Simulation summary

MoRuAl4 [Cmmm] by GGA-PBE → unit cell dimension a 4.548 Å, cell length b 8.532 Å, lattice parameter c 4.564 Å, density ρ 5.720 g/cm3, ⟨d_NN⟩ 2.646 Å, min. internuclear distance 2.643 Å
AgCrTe2 [R3m] by GGA-PBE → unit cell dimension a 4.110 Å, lattice parameter c 21.73 Å, density ρ 6.503 g/cm3, ⟨d_NN⟩ 2.744 Å, min. internuclear distance 2.715 Å
MgZnTeSe [R3m] by GGA-PBEsol → unit cell dimension a 4.233 Å, lattice parameter c 21.14 Å, density ρ 4.497 g/cm3, ⟨d_NN⟩ 2.567 Å, average distance d_avg from Se to the 4 nearest atoms 2.550 Å, average distance d_avg from Te to the 4 nearest atoms 2.683 Å
Pb6SSe3Te2 [P3m1] by r²SCAN → unit cell dimension a 4.431 Å, lattice parameter c 21.68 Å
Ga3PAs2 [P3m1], S-on-P substitution, on 1 of 4 sublattice sites by GGA-PBEsol → unit cell dimension a 3.976 Å, lattice parameter c 9.660 Å, average nearest-neighbor distance at the 4-coordinate dopant site 2.468 Å, change in average atomic volume 1.126 %
NaMgBO3 [C2/c], Si substituting for B, 1 in 6 by GGA-PBE → unit cell dimension a 5.137 Å, cell length b 8.942 Å, lattice parameter c 5.637 Å, average nearest-neighbor distance at the 3-coordinate dopant site 1.628 Å, change in average atomic volume 3.853 %
SnSi4C5 [P3m1], P substituting for C (site 4 of 5), 1 in 15 by GGA-PBE → unit cell dimension a 3.235 Å, lattice parameter c 13.32 Å, average nearest-neighbor distance at the 3-coordinate dopant site 2.233 Å, change in average atomic volume 3.981 %
VWN2 [Pmm2], Sn-on-W substitution, dopant: Sn, 12.5% by r²SCAN → unit cell dimension a 2.785 Å, cell length b 2.829 Å, lattice parameter c 4.870 Å, average nearest-neighbor distance at the 6-coordinate dopant site 2.270 Å, change in average atomic volume 1.671 %
Rb3Mn2Cl7 [I4/mmm] by GGA-PBE → unit cell dimension a 5.114 Å, lattice parameter c 26.45 Å; vs experiment: a = 5.059, c = 26.146 Å (Sr3Ti2O7 type, X-ray powder diffraction)
zirconium ditelluride [P-3m1], biaxially strained by -0.75% in the (0001) plane by PBE+D3(BJ) → unit cell dimension a 3.846 Å, lattice parameter c 6.564 Å; vs experiment: unstrained ZrTe2 (octahedral coordination, P-3m1): a = 3.95, c = 6.63 Å
ordered Ga0.5Al0.5As [Pmc21] by GGA-PBEsol → unit cell dimension a 4.005 Å, cell length b 6.920 Å, lattice parameter c 6.583 Å, density ρ 4.488 g/cm3, ⟨d_NN⟩ 2.451 Å, average distance d_avg from As to the 4 nearest atoms 2.456 Å
palladium [Fm-3m], substitutional Au impurity, on 1 of 27 sublattice sites by GGA-PBE → unit cell dimension a 3.952 Å, average nearest-neighbor distance at the 12-coordinate dopant site 2.806 Å, change in average atomic volume 0.644 %
cubic gallium antimonide, Se-on-Sb substitution, on 1 of 16 sublattice sites by GGA-PBE → unit cell dimension a 6.211 Å, average nearest-neighbor distance at the 4-coordinate dopant site 2.658 Å, change in average atomic volume -0.027 %
AgAl [R-3m] by GGA-PBE → unit cell dimension a 2.964 Å, lattice parameter c 13.34 Å, density ρ 6.618 g/cm3, ⟨d_NN⟩ 2.806 Å, min. internuclear distance 2.806 Å
Sr2ZrRuO6 [I4/m], F-on-O substitution (4-fold site), dopant: F, 8.33% by r²SCAN → unit cell dimension a 5.687 Å, lattice parameter c 8.162 Å, average nearest-neighbor distance at the 2-coordinate dopant site 2.165 Å, change in average atomic volume 1.193 %
CoPtAl2 [P4/mmm], Pd-on-Pt substitution, dopant: Pd, 25% by GGA-PBE → unit cell dimension a 2.987 Å, lattice parameter c 5.918 Å, average nearest-neighbor distance at the 14-coordinate dopant site 2.793 Å, change in average atomic volume -0.230 %
cesium silver antimony chloride [I4/mmm], Te-on-Cl substitution, on 1 of 18 sublattice sites by GGA-PBEsol → unit cell dimension a 7.480 Å, lattice parameter c 10.61 Å, average nearest-neighbor distance at the 2-coordinate dopant site 2.735 Å, change in average atomic volume 0.646 %
SiGe [Pmna], P substituting for Ge, under -3% of biaxial strain in the (001) plane, 12.5% P by GGA-PBEsol → unit cell dimension a 3.813 Å, cell length b 7.626 Å, lattice parameter c 5.657 Å, average nearest-neighbor distance at the 4-coordinate dopant site 2.368 Å, change in average atomic volume -0.428 %
pyrite-type palladium disulfide [Pa-3], Cl-on-S substitution, on 1 of 16 sublattice sites by GGA-PBE → unit cell dimension a 5.968 Å, average distance from the impurity site to its closest neighbour 2.529 Å, change in average atomic volume 0.626 %
Pd5Cu2 [C2/m] by GGA-PBE → unit cell dimension a 11.76 Å, cell length b 2.761 Å, lattice parameter c 6.703 Å, density ρ 10.81 g/cm3, ⟨d_NN⟩ 2.673 Å, β (conventional cell) 111.5 degrees
ordered Ge0.125Si0.875 [R3m], Ga-on-Ge substitution, in-plane biaxial strain of +1%, (0001) orientation (pseudocubic {111}), 1-in-4 substitution by DFT-LDA → unit cell dimension a 3.884 Å, lattice parameter c 37.62 Å, average nearest-neighbor distance at the 4-coordinate dopant site 2.392 Å, change in average atomic volume 0.479 %
SnPb3Se2Te2 [C2/m] by GGA-PBEsol → unit cell dimension a 14.66 Å, cell length b 4.407 Å, lattice parameter c 7.599 Å, density ρ 7.918 g/cm3, ⟨d_NN⟩ 3.067 Å, β (conventional cell) 99.87 degrees
Hf2ZrCN2 [P-3m1] by GGA-PBE → unit cell dimension a 3.251 Å, lattice parameter c 7.952 Å, density ρ 11.14 g/cm3, ⟨d_NN⟩ 2.295 Å, min. internuclear distance 2.288 Å
BaZnAsF [P4/nmm], Te-on-As substitution, dopant: Te, 12.5% by r²SCAN → unit cell dimension a 4.323 Å, lattice parameter c 9.369 Å, average nearest-neighbor distance at the 4-coordinate dopant site 2.833 Å, change in average atomic volume 2.121 %
wurtzite aluminum nitride [P63mc], C-on-N substitution, on 1 of 24 sublattice sites by GGA-PBE → unit cell dimension a 3.145 Å, lattice parameter c 5.008 Å, average nearest-neighbor distance at the 4-coordinate dopant site 1.970 Å, change in average atomic volume 0.734 %
willemite-II silicon nitride, C-on-N substitution, on 1 of 16 sublattice sites by GGA-PBE → unit cell dimension a 6.534 Å, average nearest-neighbor distance at the 3-coordinate dopant site 1.834 Å, change in average atomic volume 1.195 %
InPb [C2/m] by GGA-PBEsol → unit cell dimension a 5.930 Å, cell length b 3.441 Å, lattice parameter c 5.820 Å, density ρ 9.525 g/cm3, ⟨d_NN⟩ 3.381 Å, β (conventional cell) 109.0 degrees
AlBN2 [P3m1], biaxially strained by -1% in the (0001) plane by GGA-PBEsol → unit cell dimension a 2.823 Å, lattice parameter c 4.686 Å
alpha-sodium iridate by GGA-PBEsol → unit cell dimension a 5.465 Å, cell length b 9.437 Å, lattice parameter c 5.557 Å; vs experiment: a = 5.43, b = 9.4, c = 5.61 Å (single crystal, single-crystal XRD, on the paper's own axes)
ordered TiSi0.75Ge0.25 [Fmmm], Al-on-Si substitution (next to 4 Si and 8 Ti), dopant: Al, 8.33% by r²SCAN → unit cell dimension a 7.375 Å, cell length b 7.647 Å, lattice parameter c 8.434 Å, average nearest-neighbor distance at the 12-coordinate dopant site 2.775 Å, change in average atomic volume 0.113 %
ordered Cd0.25Zn0.75S0.5Se0.5 [Cm], biaxially strained by +2.4% in the ordered crystal's own (11-20) plane by GGA-PBEsol → unit cell dimension a 7.026 Å, cell length b 3.888 Å, lattice parameter c 13.52 Å
ordered SnS0.5Se0.5, isolated sheet by GGA-PBEsol → unit cell dimension a 4.126 Å, cell length b 4.219 Å, ⟨d_NN⟩ 2.620 Å, z_max − z_min of the atomic positions 2.775 Å, average distance d_avg from Sn to the 3 nearest atoms 2.753 Å